Simulation summary

r2SCAN meta-GGA predicts that tetragonal TiGeO4 (I-4, tetragonal) (on the lattice of SiGeO4) has a K0 of 26 GPa.
GGA-PBEsol predicts that tetragonal AuCuBa4Sb2 (P4/mmm, tetragonal) has a volume of 33.5 Å³ per atom.
PET-MAD-S 1.6 (machine-learned potential) gives tetragonal ZrCdN2 (I41/amd, tetragonal) (on the lattice of MgZrN2) a K0 of 283 GPa.
GGA-PBEsol gives orthorhombic Sn3S (Pmm2, orthorhombic) (+3% biaxial strain in the (001) plane, other dimensions held) (remark: doubtful: the k-mesh, or the interpolation on it, may be too coarse) a DOS within ~0.2 eV of EF of 0.413 states/eV per atom and a Fermi velocity averaged over the Fermi surface of 7.165 10⁵ m/s.
MACE-MPA-0 (machine-learned potential) predicts that monoclinic AlLaO3 (P21/m, monoclinic) has a volume of 14.4 Å³ per atom. When AlLaO3 (Pm-3m) is measured, the volume is 11.11 Å³/atom (diffraction).
rSCAN gives Ag3BiSe4 (P-43m) a volume of 28.2 Å³ per atom.
HSE06 hybrid DFT gives SnGa4S7 (Pc) a theoretical VBM–CBM gap of 3.29 eV. Experimentally, it has a band gap of 3.1 eV.
r2SCAN meta-GGA gives orthorhombic InAgTeS (I212121, orthorhombic) (+2% uniaxial strain along [100]) a lattice constant a of 6.204 Å, a unit-cell parameter b of 6.274 Å, a unit cell dimension c of 11.94 Å, a theoretical density of 5.464 g cm⁻³, a nearest-neighbor distance averaged over all atoms of 2.604 Å and a distance from tellurium to the closest atom in its first coordination shell of 2.778 Å.